Compound & Symmetry & expt. & Functional & Result \\
\hline
AlGa₇P₄As₄ & P1̄, triclinic & - & DFT (PBEsol) & D_calc 5.516 g/cm3; mean distance to the closest neighbouring atom 2.556 Å; lattice parameter a 7.147 Å; lattice constant b 7.193 Å; c-axis lattice parameter 7.238 Å; mean nearest-neighbour (NN) distance of aluminum for a coordination number of 6 2.583 Å \\
Li₂AgAsSe₃S & Cm, monoclinic & - & DFT (PBEsol) & D_calc 4.290 g/cm3; mean distance to the closest neighbouring atom 2.342 Å; lattice parameter a 8.093 Å; lattice constant b 8.211 Å; c-axis lattice parameter 6.688 Å; angle β between the conventional lattice vectors a and c 125.8 ° \\
CaCu₂O₃ & Pmmn, orthorhombic & a = 9.949 Å (orthorhombic buckled two-leg ladder, 10 K, Pmmn setting, neutron powder diffraction, on the paper's own axes) & DFT (PBEsol) & D_calc 5.062 g/cm3; mean distance to the closest neighbouring atom 1.984 Å; lattice parameter a 3.877 Å; lattice constant b 11.30 Å; c-axis lattice parameter 3.222 Å; mean nearest-neighbour (NN) distance of calcium for a coordination number of 8 2.494 Å \\
MoCu₂Ru₂Ni₃ & Pmm2, orthorhombic & - & r2SCAN meta-GGA & D_calc 10.17 g/cm3; mean distance to the closest neighbouring atom 2.534 Å; lattice parameter a 2.577 Å; lattice constant b 8.314 Å; c-axis lattice parameter 4.584 Å; mean nearest-neighbour (NN) distance of ruthenium for a coordination number of 12 2.598 Å \\
Al₄Te₃SSe₂ & Cm, monoclinic & - & r2SCAN meta-GGA & D_calc 3.549 g/cm3; mean distance to the closest neighbouring atom 2.421 Å; lattice parameter a 13.29 Å; lattice constant b 7.421 Å; c-axis lattice parameter 7.340 Å; angle β between the conventional lattice vectors a and c 118.4 ° \\
LaFe₂AsN & Cmcm, orthorhombic & a = 3.799, b = 11.115, c = 7.187 Å (300 K, powder X-ray diffraction, on the paper's own axes) & r2SCAN meta-GGA & D_calc 7.885 g/cm3; mean distance to the closest neighbouring atom 2.066 Å; lattice parameter a 3.871 Å; lattice constant b 10.76 Å; c-axis lattice parameter 6.864 Å; mean nearest-neighbour (NN) distance of arsenic for a coordination number of 6 2.451 Å \\
Pd3Cu2Au3 & Amm2 & - & r2SCAN meta-GGA & D_calc 14.21 g/cm3; mean distance to the closest neighbouring atom 2.699 Å; lattice parameter a 3.954 Å; lattice constant b 7.731 Å; c-axis lattice parameter 7.932 Å; mean nearest-neighbour (NN) distance of copper for a coordination number of 12 2.761 Å \\
InS & I4/mcm & InS (Pnnm): density = 5.18 g/cm³ & HSE06 hybrid DFT & D_calc 4.705 g/cm3; mean distance to the closest neighbouring atom 2.694 Å; lattice parameter a 7.913 Å; c-axis lattice parameter 6.624 Å; mean nearest-neighbour (NN) distance of sulfur for a coordination number of 2 2.487 Å \\
Sb₂As₂Te₃ & Pm, monoclinic & - & rev-vdW-DF2 & D_calc 6.331 g/cm3; mean distance to the closest neighbouring atom 2.883 Å; lattice parameter a 7.246 Å; lattice constant b 4.191 Å; c-axis lattice parameter 13.63 Å; angle β between the conventional lattice vectors a and c 100.4 ° \\
AlGa₃TeS₂Se & Cm, monoclinic & - & rev-vdW-DF2 & D_calc 4.239 g/cm3; mean distance to the closest neighbouring atom 2.426 Å; lattice parameter a 32.70 Å; lattice constant b 3.785 Å; c-axis lattice parameter 6.487 Å; angle β between the conventional lattice vectors a and c 98.47 ° \\
Ag2HgSiSe4 & Pmn21 & - & DFT (PBEsol) & D_calc 6.291 g/cm3; mean distance to the closest neighbouring atom 2.409 Å; lattice parameter a 8.094 Å; lattice constant b 7.211 Å; c-axis lattice parameter 6.877 Å; mean nearest-neighbour (NN) distance of silver for a coordination number of 4 2.603 Å \\
CsRb₂Ag₃Sb₂ & R3̄m, rhombohedral & - & HSE06 hybrid DFT & D_calc 5.043 g/cm3; mean distance to the closest neighbouring atom 3.157 Å; lattice parameter a 6.537 Å; c-axis lattice parameter 23.25 Å; mean nearest-neighbour (NN) distance of antimony for a coordination number of 3 2.713 Å \\